MgSe [R3m] was studied in PET-MAD-S 1.6 (machine-learned potential), where its volume equals 26.4 Å³/atom.

Nb3Co2In3 [P-62m] was studied in DFT-r2SCAN, where its magnetic moment equals 0.29 μB/atom.

Within DFT (LDA), Ag3SO4F [P-43m] (-1% uniaxial strain along [110]) is found to have a calculated minimum direct energy gap of 1.541 eV.

VPd$_3$ [Fmmm] was studied in HSE03, where its magnetic moment equals 0.64 μB/atom.

Within DFT-r2SCAN, Cs$_2$Li$_3$At$_5$ [C2/m] (+2.4% biaxial strain in the (100) plane) is found to have a volume of 43.8 Å³/atom.

Within SevenNet-l3i5+D3(BJ) (machine-learned potential), BaCaAsF [P4/nmm] (remark: without LO-TO splitting) is found to have an ω$_{max}$(Γ) of 258 cm⁻¹.

Within MACE-MPA-0 (machine-learned potential), HfZr$_2$N [C2] (-1% uniaxial strain along [100]) is found to have a wavenumber of the lowest-lying optical phonon at the Brillouin zone centre (negative if imaginary) of 76.25 cm⁻¹.

Within DFT-PBEsol, CdScSbTe [R3m] is found to have a calculated band gap of 1.33 eV.

As measured, unstrained AgInTe2 (chalcopyrite, I-42d) has a band gap of 0.96 eV. Within DD-r2SCANH, AgInTe2 [I-42m] (+0.5% biaxial strain in the (110) plane) is found to have a calculated band gap of 1.93 eV.

Within PET-MAD-S 1.6+D3(BJ) (machine-learned potential), In$_8$P$_7$As [F$\bar{4}$3m] is found to have a Vickers hardness H$_V$ from an empirical formula of 4.382 GPa, a longitudinal acoustic velocity (polycrystalline average) of 4.613 km/s, a transverse sound velocity v$_t$ of the polycrystalline aggregate of 2.436 km/s and a θ$_D$ from the mean sound velocity of 274.8 K.

In$_2$PAs [P3m1] (+1.2% biaxial strain in the (0001) plane) was studied in DFT-r2SCAN (remark: without LO-TO splitting), where its ω$_{max}$(Γ) equals 323 cm⁻¹.

Within WC, La$_3$ZnIn$_2$ [P4/mmm] is found to have a wavenumber of the lowest-lying optical phonon at the Brillouin zone centre (negative if imaginary) of 59.64 cm⁻¹.

Within DFT-r2SCAN, Ba2AlGa3O8 [P1] is found to have a CBM effective mass of 0.40 mₑ.

Within SCAN+rVV10, Cd2HgTe3 [Imm2] is found to have a volume of 34.2 Å³/atom.

Ta$_2$Nb$_2$NiPd [P4mm] was studied in DFT-PBEsol (remark: doubtful: the k-mesh, or the interpolation on it, may be too coarse), where its highest zone-center phonon frequency of the computed cell equals 252.5 cm⁻¹.

Within DFT-PBEsol, Mg3BN3 [P4/mmm] (-1.2% uniaxial strain along [001]) (remark: without LO-TO splitting) is found to have an ω$_{max}$(Γ) of 1751 cm⁻¹.

Within DFT (LDA), Ta$_3$AlC$_2$ [P6$_3$/mmc] (+0.5% uniaxial strain along [0001]) is found to have a mean density of states in a window of roughly ±0.4 eV centred on E$_F$ of 0.194 states/eV per atom.

Within r2SCAN+D3(BJ)-ATM, LiTaF6 [Fm-3m] is found to have a formation energy of -3.48 eV per atom.

LiAuH$_2$ [R$\bar{3}$m] (-2% uniaxial strain along [11-20]) was studied in MACE-MPA-0 (machine-learned potential), where its volume equals 11.1 Å³/atom.

RhLiCu4 [F-43m] was studied in DFT-PBEsol, where its intraband plasma frequency ω$_p$ (isotropic average) equals 3.856 eV, its direction-averaged resistivity scaling figure of merit (ρ$_{0λ}$) equals 14.63 10⁻¹⁶ Ω m², its ν$_H$ equals 0.298, its longitudinal acoustic velocity (polycrystalline average) equals 5.276 km/s, its transverse sound velocity v$_t$ of the polycrystalline aggregate equals 2.832 km/s and its θ$_D$ from the mean sound velocity equals 407.5 K.

Within DFT-HSE06, CSi9 [Imm2] (remark: doubtful) is found to have a calculated band gap of 0.39 eV.

TiMoNiAl [F$\bar{4}$3m] was studied in RPA@r2SCAN, where its formation energy equals -0.19 eV per atom.

Within GFN1-xTB (tight binding), Al4P2AsSb [Pmm2] (at 0.5 GPa) is found to have a volume of 22.0 Å³/atom.

Experimentally, unstrained Ag (P63/mmc) has a volume of 18.04 Å³/atom (diffraction). 4H-Ag (-2.4% uniaxial strain along [11-20]) was studied in DFT-r2SCAN, where its volume equals 17.2 Å³/atom.